First-principles data

crystal	symmetry	case	experiment	functional	remark	result
TaW<sub>2</sub>N<sub>3</sub>	No. 155	Ti replacing Ta (Ti<sub>Ta</sub>), 1-in-4 doping, with +2% equibiaxial strain parallel to (0001)	-	r2SCAN	-	density of states within about 0.4 eV of the Fermi level 0.431 states/eV per atom
Ga2AlN3	P3m1	neutral Ga vacancy (site 1 of 2), 24-atom cell	-	PBE	doubtful: the moment doesn't fit the electron count, so bands are partly filled on this k-mesh	net spin moment of the cell 1.912 μB; largest spin moment on one atom 0.432 μB
B1 ZrN	-	-	-	rVV10	-	density of states within about 0.4 eV of the Fermi level 0.339 states/eV per atom
Pd2Pt4Ge3	Amm2	(010) surface, 5.8 Å film	-	PBE	doubtful: it includes the strain energy of another functional's geometry	surface energy 1.19 J/m2
AlB2-type TaB<sub>2</sub>	No. 191	-	volume = 8.98 Å³/atom (diffraction)	PET-MAD-S 1.6 (machine-learned potential)	-	volume 9.1 Å³/atom
HfZrSe4	P-3m1	neutral Cu interstitial, 24-atom cell	-	SCAN	doubtful	net spin moment of the cell 0.013 μB; largest spin moment on one atom 0.002 μB
PbO-type FeTe	-	2D sheet, 4L	-	r2SCAN	-	density of states within about 0.2 eV of the Fermi level 0.492 states/eV per atom; spin polarisation near the Fermi level 32.68 %; largest spin moment on one atom 2.554 μB
Al<sub>2</sub>PAs	No. 8	-	-	B3LYP	-	calculated band gap 2.74 eV